Calculated properties

[r2SCAN+rVV10] SnSSe (P3m1): cell parameter a = 3.748 angstrom, cell parameter along the c axis = 12.20 angstrom
[r2SCAN] SnSiO₄ (Cmmm, orthorhombic): cell parameter a = 6.255 angstrom, length of lattice vector b = 6.427 angstrom, cell parameter along the c axis = 2.950 angstrom, density = 5.903 g/cm3, mean NN distance = 1.834 angstrom, average distance d_avg from Sn to the 6 nearest atoms = 2.035 angstrom
[PBE] rhombohedral germanium selenide: cell parameter a = 3.973 angstrom, cell parameter along the c axis = 10.39 angstrom [measured: c = 10.01 Å (powder XRD)]
[PBEsol] MgCdSSe (Pmm2), P substituting for Se, 1 in 8: cell parameter a = 4.077 angstrom, length of lattice vector b = 4.179 angstrom, cell parameter along the c axis = 5.903 angstrom, mean dopant-site bond length (CN = 4) = 2.513 angstrom, ΔV_atom/V_atom = -0.548 %
[PBEsol] zinc-blende aluminum phosphide: cell parameter a = 5.468 angstrom, density = 2.355 g/cm3, mean NN distance = 2.368 angstrom, average distance d_avg from P to the 4 nearest atoms = 2.368 angstrom [measured: a = 5.463 Å (synthesised from stoichiometric elements, X-ray diffraction), density 2.4 g/cm³ (cubic, 300 K)]
[PBEsol] AgCuAl2 (Pmmm): cell parameter a = 2.773 angstrom, length of lattice vector b = 3.058 angstrom, cell parameter along the c axis = 6.904 angstrom, density = 6.392 g/cm3, mean NN distance = 2.626 angstrom, minimum distance between any two atoms = 2.577 angstrom
[r2SCAN] LaIrGe (I41md), Cd substituting for Ir, 1 in 10: cell parameter a = 4.360 angstrom, cell parameter along the c axis = 14.51 angstrom, mean dopant-site bond length (CN = 3) = 2.607 angstrom, ΔV_atom/V_atom = 1.208 %
[PBEsol] Ti3C2Si (P63/mmc): cell parameter a = 3.043 angstrom, cell parameter along the c axis = 17.59 angstrom [measured: a = 3.07, c = 17.67 Å]
[PBE] ZrWC (P3m1), Ti substituting for Zr, 1 in 9: cell parameter a = 3.127 angstrom, cell parameter along the c axis = 5.056 angstrom, mean dopant-site bond length (CN = 3) = 2.179 angstrom, ΔV_atom/V_atom = -1.348 %
[PBEsol] tungsten phosphide (I4₁md, tetragonal): cell parameter a = 3.208 angstrom, cell parameter along the c axis = 11.10 angstrom
[PBEsol] BiSnCu₂ (P6̄m2, hexagonal): cell parameter a = 4.234 angstrom, cell parameter along the c axis = 5.062 angstrom, density = 9.607 g/cm3, mean NN distance = 2.609 angstrom, minimum distance between any two atoms = 2.465 angstrom
[PBEsol] Ga₂TiHfAs₂ (C2, monoclinic), Nb_{Ti}, substitution level 1/6: cell parameter a = 5.113 angstrom, length of lattice vector b = 8.647 angstrom, cell parameter along the c axis = 5.144 angstrom, mean dopant-site bond length (CN = 10) = 2.831 angstrom, ΔV_atom/V_atom = 0.059 %
[PBEsol] Ca₂Rb₂AsSb (P4mm, tetragonal), Ba_{Rb} (next to 4 As, 4 Ca, 4 Rb and 2 Sb), doped with 12.5% barium and biaxially strained by +1.5% in the (001) plane: cell parameter a = 5.292 angstrom, cell parameter along the c axis = 8.053 angstrom, mean dopant-site bond length (CN = 14) = 4.028 angstrom, ΔV_atom/V_atom = 0.032 %
[PBEsol] zinc aluminate spinel (Fd3̄m, cubic): cell parameter a = 8.098 angstrom, density = 4.587 g/cm3, mean NN distance = 1.922 angstrom, average distance d_avg from Zn to the 4 nearest atoms = 1.950 angstrom [measured: a = 8.091 Å (diffraction), density 4.6083 g/cm³ (gahnite, spinel, 299 K, X-ray diffraction)]
[PBEsol] Co₂WVSi₂ (Pmc2₁, orthorhombic): cell parameter a = 3.531 angstrom, length of lattice vector b = 6.814 angstrom, cell parameter along the c axis = 5.972 angstrom, density = 9.450 g/cm3, mean NN distance = 2.319 angstrom, minimum distance between any two atoms = 2.209 angstrom
[PBE] Cr2AsSb (P-6m2): cell parameter a = 3.805 angstrom, cell parameter along the c axis = 5.864 angstrom, density = 6.790 g/cm3, mean NN distance = 2.615 angstrom, minimum distance between any two atoms = 2.588 angstrom
[PBEsol] MoWTa, (100) film, ≈8-Å-thick layer, indices in the ordered crystal's lattice basis: cell parameter a = 4.538 angstrom, length of lattice vector b = 13.41 angstrom, mean NN distance = 2.603 angstrom, distance between the outermost atomic planes = 6.339 angstrom
[PBEsol] Be₂KBO₃F₂ (R32, rhombohedral), Si_{B}, substitution level 1/4: cell parameter a = 4.477 angstrom, cell parameter along the c axis = 19.02 angstrom, mean dopant-site bond length (CN = 3) = 1.638 angstrom, ΔV_atom/V_atom = 3.235 %
[r2SCAN] AlGa₅As₄Sb₂ (P1, triclinic): cell parameter a = 4.125 angstrom, length of lattice vector b = 7.151 angstrom, cell parameter along the c axis = 10.90 angstrom
[PBE] AgAuNiPd (Cm, monoclinic), Cu_{Pd}, Cu doping level: 11.1%: cell parameter a = 9.378 angstrom, length of lattice vector b = 2.825 angstrom, cell parameter along the c axis = 4.772 angstrom, mean dopant-site bond length (CN = 12) = 2.761 angstrom, ΔV_atom/V_atom = -0.646 %
[PBEsol] Cd₂NF (R3̄m, rhombohedral): cell parameter a = 3.459 angstrom, cell parameter along the c axis = 16.63 angstrom
[PBE] ZrSe3, Cl substituting for Se (4-fold site) in a sheet, 1 in 24: cell parameter a = 3.771 angstrom, length of lattice vector b = 5.407 angstrom, distance between the outermost atomic planes = 6.278 angstrom, mean dopant-site bond length (CN = 4) = 2.863 angstrom, relative change in area per atom = -1.635 %
[r2SCAN] C15 Mo₂Zr, Sc_{Zr}, substitution level 1/8: cell parameter a = 7.594 angstrom, mean dopant-site bond length (CN = 16) = 3.182 angstrom, ΔV_atom/V_atom = -0.099 %
[PBEsol] MoW (Cmmm, orthorhombic), Nb_{Mo}, Nb doping level: 6.25%: cell parameter a = 3.143 angstrom, length of lattice vector b = 4.450 angstrom, cell parameter along the c axis = 4.448 angstrom, mean dopant-site bond length (CN = 8) = 2.740 angstrom, ΔV_atom/V_atom = 0.391 %